Simulation summary

We ran PBEsol on PdPtTe2 [P21/m] and found that its lattice constant a is 6.885 Å, its unit-cell parameter b is 3.970 Å, its unit cell dimension c is 6.902 Å, its ρ is 10.39 g/cm³, its average distance from each atom to its closest neighbor is 2.596 Å and its ∠(a, c) of the conventional cell is 109.5 °.

When Ti2Zr [P-6m2, No. 187] is calculated with rev-vdW-DF2, the D(E) averaged from about 0.4 eV below to about 0.4 eV above EF is 1.233 states/eV per atom.

When Mn3Ge [Pm-3m] is calculated with PBEsol, the volume is 11.6 Å³ per atom.

When AlCsS2 [C2/c, No. 15] is calculated with SevenNet-l3i5 (machine-learned potential), the Debye temperature from elastic wave velocities is 151.4 K.

When Al7InP6As2 [C2] is calculated with HSEsol, the calculated band-gap energy is 2.18 eV.

When Cu [Fm-3m, No. 225] is calculated with WC, the D(E) averaged from about 0.4 eV below to about 0.4 eV above EF is 0.315 states/eV per atom, the Drude plasma energy ħω_p averaged over directions is 9.034 eV and the directionally averaged resistivity–mean free path product is 6.789 10⁻¹⁶ Ω m². Experiment gives Cu (Fm-3m) a plasma energy of 8.4 eV (300 K, infrared Drude fit).

When a neutral Sr vacancy in SrGa2 [P6/mmm] (24-atom cell, Sr-rich) is calculated with PBE (remark: doubtful: it includes the strain energy of another functional's geometry), the E_f is 3.16 eV.

When FeRuBi2O6 [R3, No. 146] is calculated with PBE (remark: not the ground state), the D(E) averaged from about 0.4 eV below to about 0.4 eV above EF is 0.700 states/eV per atom, the spin polarisation near the Fermi level is 1.00 % and the largest on-site spin moment is 3.453 Bohr magnetons.

When Ga substituting for Mo in TaMoS2Te2 [P-6m2] (1 in 4) is calculated with rev-vdW-DF2, the substitutional energy is 3.15 eV.

We ran SevenNet-l3i5+D3(BJ) (machine-learned potential) on a sheet of ZrHf2Se6 [R-3, No. 148] (N = 2 layers) and found that its energy of cleavage is 0.45 J m⁻².

When a sheet of GeSb2SeTe3 [R3m, No. 160] (N = 2 layers) is calculated with optB88-vdW, the calculated band-gap energy is 0.00 eV.

When the (11-20) facet of AlInCdO4 [R3m, No. 160] (8.3 Å slab) is calculated with BLYP, the EA is 4.42 eV.

We ran PBEsol on the (010) facet of Al2GaP3 [Imm2, No. 44] (5.8 Å slab) and found that its EA is 5.07 eV.

When the (010) facet of Ga3InAs3Sb [Cm, No. 8] (8.3 Å slab) is calculated with PET-OMAD-S (machine-learned potential), the surface formation energy is 0.52 J m⁻².

When the Bi_{Si} defect in Mn5Si3-type Y5Si3 (16.7% Bi substitution) is calculated with LDA, the D(E) averaged from about 0.4 eV below to about 0.4 eV above EF is 0.706 states/eV per atom.

We ran SCAN on the Va_{Ge}^0 defect (site 4 of 6) in Sn5SiGe6 [P3m1, No. 156] (relative to the pure elements, supercell of 36 atoms) (remark: doubtful: it includes the strain energy of another functional's geometry) and found that its E_f is 1.24 eV.

We ran SCAN on alpha-GeSe [Pnma, No. 62] and found that its calculated direct band gap is 1.040 eV. As measured, it has a smallest direct gap of 1.15 eV (single crystal, room-temperature absorption).

When AuBiO3 [Ama2, No. 40] is calculated with PBEsol, the calculated band-gap energy is 0.84 eV.

We ran PBEsol on a (111) film of In (≈9 Å thick, In → W substitution at the outermost In sites) and found that its calculated band-gap energy is 0.00 eV.

We ran MACE-MPA-0 (machine-learned potential) on the (0001) surface of D019 WCo3 [P63/mmc] (4.1 Å film) and found that its surface formation energy is 2.53 J m⁻².

We ran PBE+D3 on the (100) facet of monoclinic AlGaO3 [C2/m, No. 12] (11.7 Å slab) and found that its EA is 3.71 eV.

When the (110) facet of AlCuTi2 [Pmmm, No. 47] (4.7 Å slab) is calculated with PBE, the calculated band-gap energy is 0.00 eV.

When a sheet of 2H-WSSe [P63mc] (1 layer) is calculated with r2SCAN (remark: doubtful), the ionization potential (IP) is 5.29 eV.

We ran PBE on AlGa2InO6 [R3, No. 146] and found that its conduction-band effective mass is 0.23 m_0.